DFT results

Calculations on Na$_3$InI$_2$Cl$_4$ (P$\bar{1}$) (+3% biaxial strain in the (001) plane) with HSE (remark: doubtful: two programs disagree under PBEsol) yield a longest Cl bond length in the first coordination shell of 3.171 Å.
Calculations on RbMg4SbBi2 (P4/mmm) with GGA-PBEsol yield a theoretical lowest direct bandgap of 0.694 eV.
With r²SCAN, we obtain for NbPt2 (Immm) (+3% uniaxial strain along [010], other dimensions held) a theoretical E$_{gap}$ of 0.00 eV.
With DFT-LDA, we obtain for omega-elemental iron (P6/mmm) a density of states within about 0.2 eV of the Fermi energy of 1.379 states/eV per atom, an average electron speed at the Fermi level of 2.254 10⁵ m/s, an electron spin polarization in an energy window around E$_F$ of -42.28 % and a maximum site-projected spin moment of 2.503 μB. Experimentally, Fe (γ (fcc), Fm-3m) has an ordered moment of 0.7 μB (for Fe, approximate, metastable γ-Fe at low temperature).
Calculations on L10 NiPd with r2SCAN+rVV10 yield a net magnetic moment μ of 0.60 μB/atom.
Calculations on YTa2Si2C (P4/mmm) with r²SCAN yield a c-axis resistivity–mean free path product of 30.57 10⁻¹⁶ Ω m².
With rVV10, we obtain for HfTiNb2Se8 (C2/m) a volume of 23.3 A^3/atom.
With HSE, we obtain for RbYS$_2$ (R3m) a volume of 27.4 A^3/atom. Experimentally, RbYS2 (R-3m) has a volume of 26.95 Å³/atom (302 K, diffraction).
Calculations on WAl (Fd$\bar{3}$m) with vdW-DF3-opt1 yield a density of states within about 0.2 eV of the Fermi energy of 0.254 states/eV per atom and an average electron speed at the Fermi level of 4.250 10⁵ m/s.
With SCAN, we obtain for ordered Mg$_{0.5}$Cd$_{0.5}$O (R$\bar{3}$m) a volume of 11.1 A^3/atom.
Calculations on AgAlSiSe$_4$ (I$\bar{4}$) (+2% uniaxial strain along [001]) with MS-B86bl yield a volume of 25.5 A^3/atom.
Calculations on Nd$_2$AuZnSi$_2$ (P$\bar{6}$m2) with PET-OMat-S (machine-learned potential) yield a volume of 22.0 A^3/atom.
With evGW0@PBEsol, we obtain for Ca$_2$MgS$_3$ (P$\bar{3}$m1) a theoretical E$_{gap}$ of 4.45 eV.
Calculations on PtCuAg$_2$ (P4mm) with MACE-MPA-0 (machine-learned potential) yield a lowest zone-center optical phonon frequency (negative if imaginary) of 76.22 cm-1.
Calculations on Mo$_3$SSe$_4$Te (Cm) with rVV10 yield a ΔH$_f$ of -0.57 eV/atom.
Calculations on B$_4$PAsSb$_2$ (Pmm2) with DFT-LDA yield a polycrystalline shear modulus in the Voigt-Reuss-Hill approximation of 114.1 GPa, a polycrystalline Young's modulus (Hill) of 264.6 GPa, a Voigt-Reuss-Hill Poisson ratio ν$_{VRH}$ of 0.159, a theoretical Vickers hardness (H$_v$, empirical model) of 17.23 GPa and an aggregate compressional wave velocity V$_P$ of 7.138 km/s.